First-principles data

Formula, Symmetry, System, Functional, Remark, Result, experiment
Pt1 V1, P4/mmm, -, vdW-DF2, -, atomic volume 15.4 A^3/atom, volume = 14.08 Å³/atom (diffraction)
Cs2 H5 Rb3, C2/m, -, r2SCAN+D4, doubtful, CBM effective mass 0.54 m_e, -
Al6 As1 P2 Sb3, P3m1, -, PET-OMAD-S (machine-learned potential), -, min. optical phonon freq. at Γ (imag. as negative) 35.48 cm^-1, -
Mo1 Nb1 W8, P-1, "(001) in-plane biaxial strain of -4.5%, no out-of-plane cell relaxation", r2SCAN, doubtful, DOS within ~0.2 eV of E_F 0.409 states/eV per atom, -
Cu1 Rb1 Se1, P-6m2, -, HSE06, -, mass per unit volume 4.747 g/cm3; avg. NN distance r_NN 2.808 Å; lattice parameter a 4.219 Å; c lattice constant 5.173 Å; ⟨d⟩ from the Rb site to its 12 NNs 3.553 Å, -
ScRu3C, Pm-3m, -, PBEsol, -, formation energy from the elements -0.29 eV atom⁻¹, -
Ag1 Te2 Y1, P2/m, -, PBEsol, doubtful, average ε_∞ 11.34; orientationally averaged refractive index in the long-wavelength limit 3.367, -
Al2 Ni1 Sr1 Zn1, I4mm, -, PET-OMat-S (machine-learned potential), -, G_VRH 29.69 GPa; Hill Young's modulus E_H 76.80 GPa; single-crystal elastic constant C11 92.55 GPa; single-crystal elastic constant C12 42.45 GPa; single-crystal elastic constant C13 48.35 GPa; single-crystal elastic constant C33 94.05 GPa, -
Fr2Na2TeSe, Imma, -, PET-MAD-S 1.6 (machine-learned potential), -, G_VRH 6.05 GPa; Hill Young's modulus E_H 15.97 GPa; highest zone-center phonon frequency of the computed cell 193.1 cm^-1; formation energy referenced to the P4/nmm phases of FrNaTe and FrNaSe 9.471 meV per atom; VRH Poisson's ratio 0.319; polycrystalline longitudinal elastic wave velocity v_l 2.116 km s⁻¹, -
Nb3 Rh1, Fm-3m, -, HSE06, -, DOS within ~0.2 eV of E_F 0.435 states/eV per atom, -
Au1 Br3 Cl1 K2, Amm2, -, HISS, -, computed bandgap 0.00 eV, -
As1 Cd1 P1, I212121, -, PBEsol, -, formation energy from the elements -0.05 eV atom⁻¹, -